{"formula": "HfZr3Ni2Ge2Si2", "sg": "Cm", "case": "-4.5% biaxial strain in the (010) plane", "xc": "DFT-r2SCAN", "calculated Eg [eV]": 0.00}
{"formula": "AgSbSe", "sg": "#62", "case": "-1.6% uniaxial strain along [001]", "xc": "DFT-HSE06", "average volume per atom [Å^3/atom]": 29.7}
{"formula": "InMnVF6", "sg": "#149", "case": "-3.6% uniaxial strain along [11-20]", "xc": "DFT-r2SCAN", "net magnetization [μ_B/atom]": 0.78}
{"formula": "LiHfRhPb", "sg": "#216", "xc": "DFT-PBEsol", "Poisson's ratio νH in the Hill approximation": 0.305, "aggregate compressional wave velocity VP [km s⁻¹]": 4.128, "polycrystalline transverse sound velocity [km s⁻¹]": 2.185, "Debye temperature ΘD from the average sound velocity [K]": 283.6}
{"formula": "TaN", "sg": "P63mc", "xc": "DFT-r2SCAN", "DOS near EF (about ±0.2 eV) [states/eV per atom]": 0.186, "total energy with respect to the WC structure type [meV/atom]": 421.7}
{"formula": "ordered MnClBr0.5I0.5", "sg": "#160", "case": "-0.5% uniaxial strain along [0001]", "xc": "PBEsol+DMFT", "maximum long-time d-shell magnetic moment in the paramagnetic phase [Bohr magnetons]": 4.880, "instantaneous d-shell moment (maximum over sites) [Bohr magnetons]": 4.892}
{"formula": "Cs3AlF6", "sg": "I4/mmm", "xc": "GW (G0W0 from HSE06)", "calculated Eg [eV]": 9.58}
{"formula": "C5H5NSe3", "sg": "#2", "case": "on the lattice of C5H5NTe3", "xc": "HISS", "calculated minimum direct band gap [eV]": 2.021}
{"formula": "TiPd3", "sg": "#59", "xc": "DFT-r2SCAN", "ΔEf [eV/atom]": -0.63, "measured": "TiPd3 (P63/mmc): formation enthalpy -260 kJ/mol, or -0.6737 eV/atom (powder, direct synthesis calorimetry)"}
{"formula": "ordered Rb0.5K0.5CuC2", "sg": "#115", "xc": "rSCAN", "electron band mass [m₀]": 0.42}
{"formula": "AuSbO2", "sg": "#166", "xc": "AM05", "average volume per atom [Å^3/atom]": 17.5}
{"formula": "aluminium orthovanadate", "sg": "#63", "xc": "DFT-r2SCAN", "ΔEf [eV/atom]": -2.88}
{"formula": "Co3RuAl4", "sg": "Im-3m", "xc": "MACE-MPA-0 (machine-learned potential)", "ΔEf [eV/atom]": -0.63}
{"formula": "CrBiS2", "sg": "#12", "xc": "DFT-HSE06", "net magnetization [μ_B/atom]": 0.00}
{"formula": "BeMg2Se2Te", "sg": "#156", "xc": "DFT-PBEsol", "lowest zone-center optical phonon frequency (negative if imaginary) [cm^-1]": 40.43, "mean clamped-ion dielectric constant": 5.566, "n∞ (orientational average)": 2.359, "refractive index difference ne − no": -0.034}
{"formula": "FeIr3", "sg": "Pm-3m", "xc": "BEEF-vdW", "calculated Eg [eV]": 0.00}
{"formula": "Ni2Ag4Cu3Sn3", "sg": "#156", "xc": "DFT (LDA)", "DOS near EF (about ±0.4 eV) [states/eV per atom]": 0.401}
{"formula": "Pb2MgSn2S5", "sg": "#166", "xc": "SCAN", "calculated Eg [eV]": 0.15}
{"formula": "Pd2CuSn", "sg": "#123", "xc": "optB88-vdW", "Debye temperature ΘD from the average sound velocity [K]": 266.9}
{"formula": "BaAg2MnSe4", "sg": "#23", "xc": "DFT-PBEsol", "net magnetization [μ_B/atom]": 0.40}
{"formula": "KAlSe2", "sg": "#140", "case": "-2.4% biaxial strain in the (001) plane", "xc": "PBEsol+D3(BJ)", "electron band mass [m₀]": 0.35}
{"formula": "RbPrTe2", "sg": "#166", "xc": "mBEEF", "net magnetization [μ_B/atom]": 0.50}
{"formula": "Ta2NbSiC4", "sg": "P3m1", "xc": "DFT-HSE06", "DOS near EF (about ±0.2 eV) [states/eV per atom]": 0.370}
{"formula": "B2 NiGa", "xc": "RPA@PBEsol", "remark": "doubtful: it includes the strain energy of another functional's geometry", "ΔEf [eV/atom]": -0.38, "measured": "formation enthalpy -89.7 kJ/mol (give or take 0.02, by high-temperature direct synthesis calorimetry)"}